Computed values

When ScTi2Nb3Mo3Ga3 [Cmm2] is calculated with r2SCAN, the Sc–neighbour distance averaged over the 14 closest atoms is 2.984 Å.

When Na4ZnAs2 [R-3m] (biaxial ε∥ = -0.8%, (0001) plane) is calculated with r2SCAN0, the computed electronic band gap is 2.11 eV.

When Ge3Sn [C2/m] is calculated with PBEsol, the mean density of states in a window of roughly ±0.2 eV centred on EF is 0.044 states/eV per atom.

When In4GaP2Sb3 [R3m] (+2% biaxial strain in the (0001) plane) is calculated with PBEsol (remark: without LO-TO splitting), the top zone-centre optical mode is 326 cm-1.

When CdTe (P = 4 GPa) is calculated with Stillinger-Weber (force field), the volume is 30.5 Å3/atom. When CdTe (F-43m) at ambient pressure is measured, the volume is 34.01 Å³/atom (diffraction).

When CaIn4Bi2 [C2/m] is calculated with PET-OMAD-S (machine-learned potential), the volume is 27.4 Å3/atom.

We ran PET-MAD-S 1.6 (machine-learned potential) on AlBN2 [R3m] and found that its direction-averaged lattice contribution to the thermal conductivity at 300 K is 33.51 W/(m K), its lattice thermal conductivity perpendicular to the c axis at 300 K is 27.71 W/(m K), its c-axis lattice thermal conductivity at 300 K is 45.11 W/(m K) and its directionally averaged lattice thermal conductivity at 300 K without isotope scattering is 33.89 W/(m K).

We ran LAK on CaZn4 [I4/mmm] (lattice fixed to that of CaAl4) and found that its computed electronic band gap is 0.00 eV.

When VNb2C2 [Immm] is calculated with MACE-MPA-0 (machine-learned potential) (remark: without LO-TO splitting), the top zone-centre optical mode is 636 cm-1.

We ran PBEsol on Heusler Rh2CuSn [Fm-3m] and found that its volume is 14.4 Å3/atom. Experiment gives it a volume of 14.51 Å³/atom (diffraction).

When LiSbTe2 [P4mm] is calculated with PBEsol (remark: doubtful: the cell is unstable against strain in DFT), the single-crystal elastic constant C11 is 76.93 GPa, the single-crystal elastic constant C12 is 35.42 GPa, the single-crystal elastic constant C13 is 13.65 GPa, the single-crystal elastic constant C33 is 44.42 GPa and the single-crystal elastic constant C44 is -37.84 GPa.

When Li3UO4 [I4/mmm] is calculated with HSE06, the volume is 10.4 Å3/atom.

When TiSi4TaC6 [P3m1] (biaxial ε∥ = +2.4%, (10-10) plane) is calculated with PBEsol, the computed electronic band gap is 0.00 eV.

When CsRbSn2O3 [R-3m] (biaxial ε∥ = -0.8%, (10-10) plane) is calculated with r2SCAN, the E_strain is 0.586 meV per atom and the average in-plane stress (tensile positive) is -0.473 GPa.

When AgIrS2 [R3m] (lattice fixed to that of KIrS2) is calculated with r2SCAN (remark: without LO-TO splitting), the top zone-centre optical mode is 307 cm-1.

We ran LAK on NiLi7 [Fm-3m] and found that its computed electronic band gap is 0.00 eV.